Calculated properties

Cs₂P₃ [Fmmm]
functional: PBEsol+D3(BJ)
volume per atom: 32.3 Å3/atom
measured: volume = 35.29 Å³/atom (diffraction)

Hf4CuGa [P4/mcc]
functional: DFT (PBEsol)
volume per atom: 18.5 Å3/atom

Ag₅Se [P6̄2m]
functional: HISS
calculated band gap: 0.00 eV

Ti3Co [Imm2]
functional: SevenNet-0 (machine-learned potential)
remark: doubtful: it relaxed to a cell whose proportions differ from the given one's by over 8%
compression modulus: 128 GPa

Ni₂Ag₂In₅Bi [P3m1], Ga dopant on an In site (6-fold site), on 1 of 15 sublattice sites
functional: r2SCAN meta-GGA
lattice parameter along the a axis: 4.501 Å
length of lattice vector c: 11.93 Å
average nearest-neighbor distance at the 6-coordinate dopant site: 2.615 Å
change in average atomic volume: -1.050 %

t-hafnium oxide, (101) slab, 11.7 Å slab
functional: DFT (PBEsol)
calculated band gap: 4.18 eV
measured: bulk HfO2 (phase not stated): band gap = 5.8 eV

Ni₂AgIn₂ [P3m1], (112̄0) slab, 8.6 Å slab
functional: vdW-DF3-opt1
remark: doubtful: it includes the strain energy of another functional's geometry
surface energy per unit area: 1.20 J/m^2

Sr₂TaNb₄O₉ [P4/mmm]
functional: PBEsol+DMFT
largest lasting magnetic moment of any d shell in the paramagnetic regime: 0.102 μB
max. instantaneous d moment: 1.549 μB

RhGe₄ [P3₁21], (101̄0) slab, 14.3 Å slab
functional: r2SCAN+rVV10
electron work function: 4.58 eV

ScMo5 [C2/m], (100) surface, 9.6 Å film
functional: MACE-MPA-0 (machine-learned potential)
surface energy per unit area: 3.12 J/m^2

InSnTe [R-3m], sheet, 2 layers
functional: HSE06+D3(BJ)
calculated band gap: 0.72 eV

chalcopyrite magnesium silicon phosphide
functional: r2SCAN+rVV10
calculated widest band gap in the vicinity of the Fermi level: 1.536 eV
calculated gap between the highest occupied and lowest unoccupied levels: 1.536 eV
measured: band gap = 2.2 eV

V₂Nb₃Ta₂C₇ [R3m], Ge dopant on a C site (site 6 of 7), dopant: Ge, 14.3%
functional: r2SCAN+SOC
density of states within about 0.4 eV of the Fermi energy: 0.448 states/eV per atom

GaAlPSb [P3m1], neutral Ga on the P site (site 1 of 3), 48-atom cell, μi = μi(pure element)
functional: TM
remark: doubtful: it includes the strain energy of another functional's geometry
formation energy: 2.01 eV

PtPd₄Bi [C2/m], (100) slab, 9.3 Å slab
functional: HSE06 hybrid DFT
remark: doubtful: it includes the strain energy of another functional's geometry
surface energy per unit area: 1.06 J/m^2

MgV₂O₂F₈, neutral F vacancy (site 2 of 3) in a sheet, supercell size: 26 atoms
functional: HSE03
remark: doubtful
electron affinity χ: 6.90 eV

Mn2FeNiGe2 [Amm2]
functional: HSE06 hybrid DFT
density of states within about 0.4 eV of the Fermi energy: 0.242 states/eV per atom
spin polarization near the Fermi level: -16.38 %
highest spin moment of any atom: 3.764 μB

KIrS₂ [P3̄m1], (112̄0) slab, 11.0 Å slab
functional: optB88-vdW
E_vac − E_VBM: 3.53 eV

Sc₃GaN₄ [P4̄3m]
functional: HSE06 hybrid DFT
optical transition energy (median): 7.509 eV
enthalpy of mixing ΔH_mix from the F4̄3m end members ScN and GaN: 67.55 meV per atom

Zr3Al2 [P42/mnm], (100) surface, 11.4 Å film
functional: HSE06 hybrid DFT
electron work function: 3.62 eV

Ca₂InBiN [P4/mmm], neutral Ca on the In site, supercell size: 30 atoms
functional: DFT-LDA
density of states within about 0.4 eV of the Fermi energy: 0.170 states/eV per atom

Ba₂SeTe [R3̄m], (112̄0) slab, 19.0 Å slab
functional: HSEsol
electron affinity χ: 2.29 eV

Ba₃Ag₄Sn₂ [C2/m]
functional: HISS
density of states within about 0.2 eV of the Fermi energy: 0.436 states/eV per atom

TiW₂Mn [F4̄3m], (110) slab, 10.8 Å slab
functional: rMS-RPBEl
density of states within about 0.2 eV of the Fermi energy: 0.848 states/eV per atom
spin polarization near the Fermi level: -3.53 %
highest spin moment of any atom: 2.920 μB

InVCGe [R3m], 2D form, 1-layer-thick film
functional: rev-vdW-DF2
cleavage energy Ecl: 0.51 J/m^2

NbRh [Pmma]
functional: PET-OMat-S (machine-learned potential)
enthalpy of formation: -0.39 eV per atom

Bi2O2S [Pnnm]
functional: DFT (PBEsol)
volume per atom: 17.4 Å3/atom

Ru4IrNiAl4 [P4mm], (110) surface, 6.2 Å film
functional: DFT-LDA
remark: doubtful: it includes the strain energy of another functional's geometry
surface energy per unit area: 2.60 J/m^2

WNi₂ [Immm], (110) slab, 6.4 Å slab
functional: HSE06 hybrid DFT
density of states within about 0.2 eV of the Fermi energy: 0.457 states/eV per atom

V₅Au [Cmmm], (100) slab, 4.4 Å slab
functional: HSE06 hybrid DFT
electron work function: 4.48 eV

MnFe₆Al₅ [Cmmm], (010) slab, 12.0 Å slab
functional: SevenNet-l3i5 (machine-learned potential)
surface energy per unit area: 1.50 J/m^2

CaCr₂B₆ [Immm]
functional: MS1
density of states within about 0.4 eV of the Fermi energy: 0.404 states/eV per atom